First-principles data

- Pb2SrIrO6 (space group Fm-3m), at 12 GPa: PBEsol average volume per atom 14 Å³ per atom
- Ge2SnTe3 (space group Cm): PET-OMAD-S (machine-learned potential) formation enthalpy -0.2 eV atom⁻¹
- CdGe2O6Zn (space group R3): PBE mass per unit volume 6.266 g cm⁻³, average nearest-neighbor distance ⟨dNN⟩ 1.953 angstrom, lattice parameter a 5.125 angstrom, ⟨dNN⟩ (Ge site, 6-fold coordination) 1.938 angstrom
- Mn3S4 (space group Fd-3m): PET-OMat-S (machine-learned potential) (remark: not the ground state) bulk modulus B 22 GPa
- cubic HfO2 (space group Fm-3m): PBE0@PBE calculated Eg (direct) 6.414 eV; vs measured: HfO2 (monoclinic, P21/c): smallest direct gap = 5.61 eV (powder, 300 K, diffuse reflectance)
- Ta3W3N4 (space group P4mm): r²SCAN D(E) averaged from about 0.2 eV below to about 0.2 eV above EF 0.268 states/eV per atom
- LuO8Ta2Y (space group P2): PBE calculated bandgap 4.3 eV
- CuAu-ordered AsGa2P: GW (G0W0@PBE) calculated Eg (direct) 1.864 eV; vs measured: GaP0.5As0.5 (alloy, F-43m): smallest direct gap = 2.04 eV (polycrystal, 1e+17 carriers per cm³, 300 K, electroreflectance)
- Mo2SSe3, two-dimensional structure: PBE (remark: without LO-TO splitting) highest-frequency Γ mode without LO–TO splitting 401 cm-1
- CInNTi (space group P4/mmm): PBE lattice parameter a 3.162 angstrom, unit cell dimension c 4.767 angstrom, mass per unit volume 6.574 g cm⁻³, average nearest-neighbor distance ⟨dNN⟩ 2.236 angstrom
- Cd2HgS3 (space group Imm2), -1.5% (001) biaxial strain: Stillinger-Weber (force field) (remark: without LO-TO splitting) highest-frequency Γ mode without LO–TO splitting 381 cm-1
- KMgSb (space group P4/nmm), -1.5% (001) biaxial strain: PBEsol calculated Eg (direct) 1.441 eV
- hcp Lu, +3% (0001) biaxial strain: PET-OMAD-S (machine-learned potential) energy difference ΔE with respect to the unstrained lattice 15.70 meV per atom, average of the two in-plane principal stresses (tension taken as positive) 2.961 GPa
- S5SeSn6 (space group Amm2): optB88-vdW average volume per atom 26 Å³ per atom
- CaCu5-type LaNi5: revTPSS (remark: doubtful: it includes the strain energy of another functional's geometry) formation enthalpy -0.2 eV atom⁻¹; vs measured: formation enthalpy = -158.9 kJ/mol (298 K)
- BaO12Sb4Sr (space group P2/m), +2.25% strain applied along the [100] axis: PBEsol average volume per atom 15 Å³ per atom
- Al8N3P2Sb3 (space group P3m1): r²SCAN mass per unit volume 3.887 g cm⁻³, average nearest-neighbor distance ⟨dNN⟩ 2.230 angstrom, lattice parameter a 3.526 angstrom, unit cell dimension c 27.18 angstrom, ⟨dNN⟩ (N site, 4-fold coordination) 2.022 angstrom
- CuH3K (space group I4/mcm), +3% (001) biaxial strain: PET-OMAD-S (machine-learned potential) energy difference ΔE with respect to the unstrained lattice 3.167 meV per atom, average of the two in-plane principal stresses (tension taken as positive) 1.430 GPa
- Co5Fe9Ni2 (space group P4/mmm): MEAM (force field) c44 143.1 GPa, VRH Poisson's ratio 0.351, longitudinal wave velocity of the polycrystalline aggregate 5.981 km s⁻¹, polycrystalline shear wave velocity 2.862 km s⁻¹, Debye temperature ΘD from the average sound velocity 423.3 K
- O2Sn (space group Pccn): PET-OMat-S+D3(BJ) (machine-learned potential) average volume per atom 18 Å³ per atom; vs measured: O2Sn (P42/mnm): volume = 11.91 Å³/atom (diffraction)
- Ti2SiGeO8 (space group Immm), +0.5% biaxial strain in the (001) plane: PBEsol CBM effective mass 0.65 m₀
- AuGe7PtSn (space group P1): TPSS (remark: doubtful) D(E) averaged from about 0.2 eV below to about 0.2 eV above EF 0.332 states/eV per atom
- GeO2 (space group P43212): PBE calculated bandgap 3.1 eV; vs measured: GeO2 (rutile, P42/mnm): band gap = 4.68 eV
- HfO4Zr (space group P-4m2), -2% (001) biaxial strain: PET-MAD-S 1.6 (machine-learned potential) average volume per atom 11 Å³ per atom
- wurtzite InAs (space group P63mc): LDA average volume per atom 27 Å³ per atom; vs measured: InAs (F-43m): volume = 27.79 Å³/atom (diffraction)
- AlGa3Sb4 (space group Pmm2), +1.5% uniaxial deformation along [010], cell otherwise fixed: PBEsol (remark: doubtful: the gap is so narrow that the bands may be inverted) CBM effective mass 0.02 m₀
- Hf2S8SnTi, two-dimensional structure, uniaxial strain εyy = +1%, y in-plane and ⊥ shortest lattice vector: PBE hole effective mass (harmonic mean over directions) 0.330 m₀
- MoNbW2 (space group Pm), +1.5% uniaxial deformation along [100], cell otherwise fixed: r²SCAN average nearest-neighbor distance ⟨dNN⟩ 2.761 angstrom, shortest Mo–neighbor distance in the first coordination shell 2.760 angstrom, longest Mo–X distance (X = first-shell neighbor) 2.805 angstrom
- BiSb5S9, sheet: PBE0@PBE CBM depth below vacuum 4.8 eV
- Hg3O14Pb3Sb2W (space group P321): CHGNet 0.3.0 (machine-learned potential) frequency of the lowest Γ-point optical mode (negative values denote imaginary frequencies) -53.50 cm-1
- N3Nb2Ti (space group I4/mmm): PBE lattice parameter a 3.091 angstrom, unit cell dimension c 13.09 angstrom, mass per unit volume 7.323 g cm⁻³, average nearest-neighbor distance ⟨dNN⟩ 2.148 angstrom
- Cl2Mg (space group P42/mnm), +2% (001) biaxial strain: PBE average volume per atom 23 Å³ per atom; vs measured: unstrained Cl2Mg (P-3m1): volume = 22.68 Å³/atom (diffraction)